Compound  Space group  Case  Method  Remark  Result  lab value
AgCuCr2O4  C2/m  +2.25% shear strain between [100] and [010]  DFT-LDA  -  net spin moment 0.75 μB per atom  -
V₃Hf₂Ta₃C₈  Pm  +2% biaxial strain in the (100) plane  DFT (PBE)  -  density of electronic states g(E) within roughly 0.4 eV on either side of the Fermi level 0.479 states/eV per atom; mean in-plane stress σ_∥ (positive = tensile) 11.46 GPa  -
MgN₂O₆  Pa-3  -  DFT (PBE)  -  computed bandgap energy 3.88 eV  -
LaLuO₃  P3m1  -  PW91  -  harmonic mean of the directional hole effective masses 1.196 m0  -
NbTiCN  Cm  -  LAK  doubtful: it includes the strain energy of another functional's geometry  formation energy from the elements -1.09 eV per atom  -
MgZnSn₂O₆  R3  -  DFT (r2SCAN)  -  K_0 164 GPa  -
YTaO₄  I-4m2  +2.4% biaxial strain in the (001) plane  DFT (r2SCAN)  -  computed lowest direct band-gap energy E_dir 3.373 eV  unstrained YTaO4 (C2/c): band gap = 5.0 eV (transmittance)
Ge₄S₂SeTe  Pm  -  DFT-LDA  -  computed lowest direct band-gap energy E_dir 0.695 eV  -
CdHgZn₂Te₄  Cm  -  PET-OMat-S (machine-learned potential)  -  volume per atom 33.0 Å³/atom  -
Ge₄Se₃Te  Pm  -2.4% biaxial strain in the (001) plane  DFT-LDA  -  computed lowest direct band-gap energy E_dir 0.670 eV  -
Pb₂AlNbO₆  P4/mmm  +2.4% biaxial strain in the (110) plane  PBE0@PBE  -  computed lowest direct band-gap energy E_dir 3.195 eV  -
WMoP₂I₂  Pmc2₁  +2% uniaxial strain along [001]  r²SCAN+rVV10  -  density of electronic states g(E) within roughly 0.4 eV on either side of the Fermi level 0.556 states/eV per atom  -
SbNbTe₄  P-6m2  -  r²SCAN+rVV10  -  density of electronic states g(E) within roughly 0.2 eV on either side of the Fermi level 0.705 states/eV per atom  -
La3YTi4O12  Im-3m  -  DFT (PBEsol)  -  density of electronic states g(E) within roughly 0.4 eV on either side of the Fermi level 0.388 states/eV per atom  -
Si-II  -  +2% biaxial strain in the (001) plane, other dimensions held  GFN1-xTB (tight binding)  without LO-TO splitting  maximum zone-center phonon frequency (no LO-TO splitting) 255 1/cm  unstrained Si (Fd-3m): highest zone-centre phonon = 520 cm⁻¹ (Raman scattering)
Sc₅In₂N₇  C2/m  -0.8% biaxial strain in the (010) plane  SevenNet-0 (machine-learned potential)  -  volume per atom 11.7 Å³/atom  -
Ge₃Si₃N₈  P-6  -  PBE0@PBE  -  computed bandgap energy 5.51 eV  -
MgCdGa₂Al₂O₈  Imm2  +1% uniaxial strain along [100]  HSE06@PBE  -  computed bandgap energy 4.44 eV  -
NbWSi4  P21/m  +1.2% biaxial strain in the (001) plane  MACE-MPA-0 (machine-learned potential)  -  energy difference ΔE with respect to the unstrained lattice 6.551 meV atom⁻¹; mean in-plane stress σ_∥ (positive = tensile) 6.070 GPa  -
Cu₂GaAlO₄  P-3m1  +2.4% biaxial strain in the (0001) plane, other dimensions held  DFT (PBEsol)  -  average distance from each atom to its closest neighbor 1.891 Å; shortest center-to-vertex distance in the Cu coordination polyhedron 1.859 Å; longest center-to-vertex distance in the Cu coordination polyhedron 1.864 Å  -
ScTaO₄  Pc  -  GW (G0W0@PBEsol)  -  computed bandgap energy 4.54 eV  -
GaAl₃N₄  Cm  -0.75% biaxial strain in the (001) plane  DFT-LDA  -  harmonic mean of the directional hole effective masses 0.689 m0; energy difference ΔE with respect to the unstrained lattice 1.464 meV atom⁻¹; mean in-plane stress σ_∥ (positive = tensile) -3.056 GPa  -
high-temperature hexagonal CsCuCl₃  -  -  DFT-LDA  -  net spin moment 0.00 μB per atom  -
ZnIn₂S₄  I-4  -  SevenNet-l3i5 (machine-learned potential)  -  lowest ω_opt(Γ) (< 0 if imaginary) 77.61 1/cm  -